First-principles data

| compound | symmetry | system | method | remark | result | lab value |
|---|---|---|---|---|---|---|
| Ca2W3O8 | Cm | - | HSE06 + SOC | - | undoped carriers of each sign (900 K) 6.4e+15 per cm³ | - |
| BaY2ZnO5 | Pnma | at 600 K | DFT (r2SCAN) | - | frequency below which heat is carried in 100 nm grains (50%) 62 cm-1; frequency below which heat is carried in 100 nm grains (90%) 282 cm-1 | - |
| NaCa2Al2(PO4)2(OH)F4·2H2O | P21/m | - | DFT (r2SCAN) | - | mean on site force constant (Na) 69 N/m; mean on site force constant (Ca) 128 N/m; mean on site force constant (Al) 363 N/m; mean on site force constant (H) 232 N/m; mean on site force constant (P) 1029 N/m; mean on site force constant (O) 393 N/m | - |
| YPt2B | P6222 | - | DFT (r2SCAN) | - | mean linear thermal expansion (1000 K) 8.4 ppm/K; mean linear thermal expansion (1300 K) 8.5 ppm/K | - |
| Ba4BiAsO | I4mm | electrons | r2SCAN + SOC | The undoped crystal's own electrons and holes change the coefficient by 10 μV/K or more up to 10¹⁸ per cm³ at 600 K and up to 10¹⁹ at 900 K, and the second set's often at heavier doping and lower temperature too. Those values hang on the gap, and on giving electrons and holes the same relaxation time. r2SCAN usually makes a gap too narrow. HSE06 gives these bands a gap of 0.70 eV | highest power factor over relaxation time (300 K) 4.2 ×10¹⁰ W/(m K² s); highest power factor over relaxation time (600 K) 13 ×10¹⁰ W/(m K² s); highest power factor over relaxation time (900 K) 22 ×10¹⁰ W/(m K² s) | - |
| Ag2ZnSiTe4 | I-4 | - | r2SCAN+rVV10 | without LO-TO splitting | top optical phonon 339 cm-1 | - |
| AuSiAs | C2, monoclinic | - | DFT (r2SCAN) | signs depend on the cell's orientation | piezoelectric strain coefficient (d14) -0.7 pC/N; piezoelectric strain coefficient (d16) 3.3 pC/N; piezoelectric strain coefficient (d21) 0.3 pC/N; piezoelectric strain coefficient (d22) 0.7 pC/N; piezoelectric strain coefficient (d23) -1.0 pC/N; piezoelectric strain coefficient (d25) -2.6 pC/N | - |
| Ca2Mg2GeSi | P4mm, tetragonal | electron carriers | r2SCAN + SOC | The undoped crystal's own electrons and holes change the coefficient by 10 μV/K or more up to 10¹⁸ per cm³ at 300 K, up to 10¹⁹ at 600 K and up to 10²⁰ at 900 K, and the second set's often at heavier doping and lower temperature too. Those values, of which some even have their sign reversed, hang on the gap, and on giving electrons and holes the same relaxation time. r2SCAN usually makes a gap too narrow. HSE06 gives these bands a gap of 0.45 eV | Seebeck coefficient at 900 K (doping 1e+18 per cm³) 43 μV/K; Seebeck coefficient at 900 K (doping 1e+19 per cm³) 8 μV/K; Seebeck coefficient at 900 K (doping 1e+20 per cm³) -197 μV/K; Seebeck coefficient at 900 K (doping 1e+21 per cm³) -135 μV/K | - |
| LaAgSnSe3 | P21/m, monoclinic | at 300 K | r2SCAN+rVV10 | - | lattice thermal conductivity 0.81 W/(m K); isotopically pure lattice thermal conductivity 0.81 W/(m K); lattice thermal conductivity in 100 nm grains 0.69 W/(m K); lattice thermal diffusivity 0.54 mm²/s; isochoric heat capacity 1.51 MJ/(m³ K); heat capacity weighted anharmonic linewidth percent of frequency 6.7 | - |
| CeCdAsO | P4/nmm, tetragonal | - | DFT (r2SCAN) | - | volume 20 Å³/atom | volume = 20.05 Å³/atom (diffraction) |
| In6S7 | P21/m, monoclinic | - | r2SCAN + SOC | The undoped crystal's own electrons and holes change the coefficient by 10 μV/K or more up to 10¹⁸ per cm³ at 600 K and up to 10¹⁹ at 900 K, and the second set's often at heavier doping and lower temperature too. Those values, of which some even have their sign reversed, hang on the gap, and on giving electrons and holes the same relaxation time. r2SCAN usually makes a gap too narrow. HSE06 gives these bands a gap of 0.81 eV | undoped Seebeck coefficient (300 K) -66 μV/K; undoped Seebeck coefficient (600 K) -62 μV/K; undoped Seebeck coefficient (900 K) -76 μV/K | - |
| tetragonal Na3PS4 | P-421c | - | DFT (r2SCAN) | signs depend on the cell's orientation | Pockels coefficient (r63) 2.56 pm/V; Pockels coefficient (r41) 2.05 pm/V | - |